First-principles data

- Ti3Si in P63/mmc: G₀W₀@r²SCAN lifetime of electrons at 2 eV by G0W0 3.4 fs, inelastic mean free path of electrons at 2 eV by G0W0 0.8 nm, inelastic mean free path of electrons at 5 eV by G0W0 0.3 nm, lifetime of holes at 2 eV by G0W0 3.2 fs, inelastic mean free path of holes at 2 eV by G0W0 0.8 nm
- SrAl2H2 in P-3m1: DFT (r2SCAN) volume 16.9 Å³ per atom [lab value: volume = 16.75 Å³/atom (diffraction)]
- Sc2ZnS in Cmcm: DFT (r2SCAN) root-mean-square Fermi velocity 3.72 10⁵ m/s, plasma frequency along a 3.59 eV, plasma frequency along b 2.71 eV, plasma frequency along c 3.77 eV
- SrCu4Si3 in P4/mmm, (112) surface: DFT (r2SCAN) surface energy 1.00 J/m²
- BaZnTe2O7 in Ama2: Boltzmann equation in r²SCAN share of the lattice thermal conductivity that is tunnelling between modes at 300 K by the Boltzmann equation in r2SCAN 10.95 %, ratio of the best direction's lattice thermal conductivity to the worst's at 300 K by the Boltzmann equation in r2SCAN 2.64, lattice thermal conductivity in r2SCAN at 300 K in the worst direction 1.73 W/(m K), mean width of the phonons, as a share of their frequency, at 300 K by the Boltzmann equation in r2SCAN 2.50 %, mean lattice thermal conductivity at 300 K by the Boltzmann equation in r2SCAN 3.22 W/(m K)
- Sr2FeUO6 in P21/c: r²SCAN+U largest atomic moment 4.02 μB, magnetisation 0.51 T, lead of parallel spins over the best other order 16 meV per magnetic atom
- rock-salt TiN in Fm-3m: DFT (r2SCAN) resistivity at 300 K of a square wire 8 nm wide in r2SCAN 21.1 μΩ cm
- cubic Lu2Ge2O7: DFT (r2SCAN) lattice thermal conductivity in its best direction at 300 K by the Boltzmann equation in r2SCAN 4.69 W/(m K)
- Be2SnSiP4 in I-4: r²SCAN+rVV10 bulk modulus 90 GPa
- ZrPdSb in Pnma: the bands' velocities (r²SCAN, with PBEsol's spin-orbit correction) plasma energy in r2SCAN 2.44 eV
- orthorhombic CaNbO3, (111) surface: DFT (PBEsol) surface energy 1.44 J/m²
- YNb3O9 in P21/m: DFT (r2SCAN) electronic permittivity by r2SCAN 5.53
- Sc2N in R-3m: r²SCAN+rVV10 net moment 0.00 μB per atom
- CsPbLaF6 in P3: DFT (r2SCAN) computed band gap 5.75 eV
- CoNi2Sn4 in C2/m: a calculation of the electrons' pair interaction (RPA screening on LDA's bands) screened Coulomb repulsion μ 0.31
- Cd2OS in I-42d: hybrid DFT (HSE06) volume 20.3 Å³ per atom
- SrV2O5 in Pmmn: r²SCAN+U net moment 0.00 μB per atom
- Li4Hg3Pb in P4/mmm: r²SCAN+rVV10 volume 18.6 Å³ per atom
- Ca2LaAgF8 in I4/mmm: DFT (r2SCAN) energy of formation -3.78 eV per atom
- Ca2ZnGa3 in P-6m2: DFT (r2SCAN) volume 21.7 Å³ per atom
- BiMg2VO6 in Pnma: DFT (r2SCAN) electronic permittivity by r2SCAN 3.77
- Ho2O2(CN2) in P-3m1: rev-vdW-DF2 volume 13.7 Å³ per atom
- ScPd2Al3 in P6/mmm: DFT (r2SCAN) volume 16.6 Å³ per atom
- La2ZrO5 in Pnma: Boltzmann equation in r²SCAN share of the lattice thermal conductivity that is tunnelling between modes at 300 K by the Boltzmann equation in r2SCAN 30.11 %, mean width of the phonons, as a share of their frequency, at 300 K by the Boltzmann equation in r2SCAN 6.76 %, mean lattice thermal conductivity in r2SCAN at 300 K 1.78 W/(m K)